Computed values

According to LAK, Zr₁₀Al₃Sb₃ (space group P-62m) (+2.4% equibiaxial strain in (0001)) has a calculated band-gap energy of 0.00 eV.
At the rSCAN level, AuIn (space group P4/mmm) shows a calculated band-gap energy of 0.00 eV. Experiment gives AuIn (phase not stated) a band gap of 0 eV (a metal, no gap).
At the DFT-PBEsol level, cubic caesium lead chloride (space group Pm-3m) shows a calculated band-gap energy of 1.74 eV.
At the HSE06@PBE level, In2GaAlSe6 (space group Cm) shows a calculated band-gap energy of 1.75 eV.
According to WC, In₂S₃ (diindium trisulfide) (space group R-3c) (+2.4% equibiaxial strain in (0001)) has a calculated band-gap energy of 0.00 eV. In experiments on unstrained In2S3 (β, I41/amd), the band gap is 2.0 eV.
According to DFT-PBE, TaNb₃As₂P₂ (space group Cm) (under uniaxial strain of -2.4% in the [010] direction, other dimensions fixed) has a calculated band-gap energy of 0.00 eV.
At the AM05 level, Au₈S (space group Immm) shows a calculated band-gap energy of 0.00 eV.
According to DFT-PBE, CdHgSbCl (space group P3m1) (under 0.5 GPa) has a calculated band-gap energy of 0.00 eV.
At the PBE+D3 level, Cu₂ZnSnSe₄ (copper zinc tin selenide) (space group Amm2) shows a calculated band-gap energy of 0.00 eV. In the lab, Cu2ZnSnSe4 (kesterite) shows a band gap of 1.0 eV (direct).
According to DFT (LDA), MnPSe₃ (manganese selenophosphate) (space group R-3) (under 2 GPa) has a calculated band-gap energy of 0.50 eV. Measurements on MnPSe3 (R-3) at ambient pressure find a band gap of 2.5 eV.
At the WC level, Mg₃ZnTe₄ (space group Cmmm) shows a calculated band-gap energy of 0.38 eV.
According to DFT-PBEsol, TiV₂NbSi₈ (space group Pmm2) (+2% equibiaxial strain in (001)) has a calculated band-gap energy of 0.00 eV.
According to HSE06@PBE, Cs2Pb2Cl3Br3 (space group P4mm) has a calculated band-gap energy of 2.68 eV. Experimentally, CsPbBr1.5Cl1.5 (alloy, Pnma) has a band gap of 2.72 eV.
According to DFT-HSE06, Al₂PAs (space group P3m1) has a calculated band-gap energy of 2.46 eV.
According to HSE06@PBE, BiTaF₈ (space group Cmmm) has a calculated band-gap energy of 5.01 eV.
According to PBE0, BaCaTi₂O₆ (space group I-42m) has a calculated band-gap energy of 4.24 eV.
According to DFT-PBE, Fe₅Co₃ (space group Cmmm) (+1.5% (001) biaxial strain, out-of-plane dimension fixed) has a calculated band-gap energy of 0.00 eV.
At the HSE06@PBE level, Al₆PAs₃Sb₂ (space group P3m1) (+1.6% equibiaxial strain in (10-10)) shows a calculated band-gap energy of 0.81 eV.
According to DFT-r2SCAN, MgCdS₂ (space group P3m1) has a calculated band-gap energy of 2.43 eV.
According to r²SCAN0, Sc₃InN₄ (space group Pmmm) has a calculated band-gap energy of 2.74 eV.
At the DFT (LDA) level, Ge₂N₂O (space group Cmc2₁) (+2% equibiaxial strain in (100)) shows a calculated band-gap energy of 2.71 eV.
At the DFT (LDA) level, PtNiTe₂ (space group P-3m1) shows a calculated band-gap energy of 0.00 eV.
At the DFT (LDA) level, Hf₂ZrC₃ (space group Fmmm) shows a calculated band-gap energy of 0.00 eV.
At the HSE06@PBE level, Cs2CO3 (space group P63/mcm) shows a calculated band-gap energy of 5.08 eV.
At the rev-vdW-DF2 level, MoSn₂S₃Se₃ (space group P3m1) (under 0.5 GPa) shows a calculated band-gap energy of 0.00 eV.
At the DFT-r2SCAN level, Y₃Sc₂Al₂N₇ (space group R3m) (-1.5% (0001) biaxial strain, out-of-plane dimension fixed) shows a calculated band-gap energy of 0.49 eV.
At the DFT-PBE level, CsLaNF (space group R3m) shows a calculated band-gap energy of 1.50 eV.
According to r²SCAN+rVV10, InB₃N₄ (space group Pmm2) has a calculated band-gap energy of 0.00 eV.
According to LAK, BaMgSn₂O₆ (space group P4/mmm) has a calculated band-gap energy of 2.38 eV.
At the AM05 level, vacancy-ordered double perovskite rubidium hexachlorotellurate(IV) (-1.2% equibiaxial strain in (001)) shows a calculated band-gap energy of 2.44 eV. Measurements on unstrained Rb2TeCl6 (Fm-3m) find an optical gap of 2.38 eV (300 K, diffuse reflectance).
At the DFT (LDA) level, Ge₂Si₃ (space group Imm2) shows a calculated band-gap energy of 0.39 eV.
At the optB88-vdW level, a sheet of Al2SeS shows a calculated band-gap energy of 2.13 eV.